{"formula": "MoSi2-type CuZr2", "observed": "formation enthalpy -33 kJ/mol (by calorimetry)", "xc": "GGA-PBEsol", "enthalpy of formation [eV per atom]": -0.15}
{"formula": "rhombohedral GaAlO3", "sg": "R3m, rhombohedral", "xc": "PBE+D3(BJ)", "enthalpy of formation [eV per atom]": -2.34}
{"formula": "Bi4Sb4SeS3Te8", "case": "free-standing 2D crystal", "xc": "SevenNet-0+D3(BJ) (machine-learned potential)", "enthalpy of formation [eV per atom]": -0.17}
{"formula": "monoclinic InGa3P2As2", "sg": "Cm, monoclinic", "xc": "SevenNet-l3i5 (machine-learned potential)", "enthalpy of formation [eV per atom]": -0.34}
{"formula": "monoclinic Hf2SnS6", "sg": "C2/m, monoclinic", "case": "free-standing 2D crystal, 1 ML", "xc": "optB88-vdW", "enthalpy of formation [eV per atom]": -1.29}
{"formula": "tetragonal BaAl2Te4", "sg": "I422, tetragonal", "xc": "rev-vdW-DF2", "remark": "doubtful: it includes the strain energy of another functional's geometry", "enthalpy of formation [eV per atom]": -0.90}
{"formula": "Ca6AuMg", "sg": "C2/m", "xc": "SevenNet-l3i5 (machine-learned potential)", "enthalpy of formation [eV per atom]": -0.17}
{"formula": "monoclinic Ga4N3Cl3", "sg": "Cm, monoclinic", "xc": "MACE-MPA-0+D3(BJ) (machine-learned potential)", "enthalpy of formation [eV per atom]": -0.66}
{"formula": "monoclinic In4AlGaAs6", "sg": "Cm, monoclinic", "xc": "PET-OMAD-S (machine-learned potential)", "enthalpy of formation [eV per atom]": -0.25}
{"formula": "tetragonal Sn7Si", "sg": "I-42m, tetragonal", "xc": "GGA-PBE", "enthalpy of formation [eV per atom]": 0.12}
{"formula": "triclinic Ti2SiGeN4O2", "sg": "P1, triclinic", "xc": "MACE-MPA-0+D3(BJ) (machine-learned potential)", "enthalpy of formation [eV per atom]": -1.48}
{"formula": "InGa2Al2N5", "sg": "Cm", "xc": "SevenNet-0 (machine-learned potential)", "enthalpy of formation [eV per atom]": -0.74}
{"formula": "rhombohedral GaAl4Sb5", "sg": "R3m, rhombohedral", "xc": "GGA-PBEsol", "enthalpy of formation [eV per atom]": -0.12}
{"formula": "tetragonal Fe2Pt8Co5Ni", "sg": "I-42m, tetragonal", "xc": "LDA", "remark": "doubtful: it includes the strain energy of another functional's geometry", "enthalpy of formation [eV per atom]": 0.00}
{"formula": "monoclinic Mg4Zn4Te7Se", "sg": "Pm, monoclinic", "xc": "GGA-PBE", "enthalpy of formation [eV per atom]": -0.67}
{"formula": "trigonal WSTe", "sg": "P-3m1, trigonal", "case": "free-standing 2D crystal, 1 ML", "xc": "PET-OMat-S (machine-learned potential)", "remark": "doubtful: it includes the strain energy of another functional's geometry", "enthalpy of formation [eV per atom]": -0.39}
{"formula": "orthorhombic Ga2PAs", "sg": "Pmc2_1, orthorhombic", "xc": "GGA-PBE", "enthalpy of formation [eV per atom]": -0.37}
{"formula": "Li2Ga2Te3Se", "sg": "Fmm2", "xc": "r2SCAN+rVV10", "remark": "doubtful: it includes the strain energy of another functional's geometry", "enthalpy of formation [eV per atom]": -0.77}
{"formula": "Al6As3PSb2", "sg": "C2", "xc": "PET-OMat-S (machine-learned potential)", "enthalpy of formation [eV per atom]": -0.36}
{"formula": "monoclinic VMoCoNi3", "sg": "C2, monoclinic", "xc": "GGA-PBE", "enthalpy of formation [eV per atom]": -0.13}
{"formula": "orthorhombic GaBP2", "sg": "Pmc2_1, orthorhombic", "xc": "PET-MAD-S 1.6 (machine-learned potential)", "enthalpy of formation [eV per atom]": -0.32}
{"formula": "trigonal Ga2AlP2As", "sg": "P3m1, trigonal", "xc": "GGA-PBE", "enthalpy of formation [eV per atom]": -0.46}
{"formula": "monoclinic MgCdZn6O8", "sg": "Cm, monoclinic", "xc": "MACE-MPA-0 (machine-learned potential)", "enthalpy of formation [eV per atom]": -1.66}
{"formula": "Y2Sc2AlInN6", "sg": "C2", "xc": "GGA-PBE", "enthalpy of formation [eV per atom]": -1.24}
{"formula": "rhombohedral In2PSb", "sg": "R-3m, rhombohedral", "xc": "PBE+D4", "remark": "doubtful: it includes the strain energy of another functional's geometry", "enthalpy of formation [eV per atom]": -0.03}
{"formula": "rhombohedral In4GaP2As3", "sg": "R3m, rhombohedral", "xc": "PET-OMat-S (machine-learned potential)", "enthalpy of formation [eV per atom]": -0.22}
{"formula": "monoclinic TiTaSi4", "sg": "C2/m, monoclinic", "xc": "PET-OMAD-S (machine-learned potential)", "enthalpy of formation [eV per atom]": -0.55}
{"formula": "Mn3Fe3SbP2", "sg": "P-6", "xc": "LDA", "remark": "doubtful: it includes the strain energy of another functional's geometry", "enthalpy of formation [eV per atom]": -0.30}
{"formula": "Ba3Pd6P3SbAs2", "sg": "Cm", "xc": "GGA-PBEsol", "enthalpy of formation [eV per atom]": -0.78}
{"formula": "orthorhombic Pt2GeSi", "sg": "Pmn2_1, orthorhombic", "xc": "PET-OMat-S (machine-learned potential)", "enthalpy of formation [eV per atom]": -0.56}
{"formula": "tetragonal Ta3Nb3CN5", "sg": "P4mm, tetragonal", "xc": "GGA-PBEsol", "enthalpy of formation [eV per atom]": -1.09}
{"formula": "Pd3P", "sg": "Pnma", "xc": "SevenNet-0 (machine-learned potential)", "enthalpy of formation [eV per atom]": -0.47}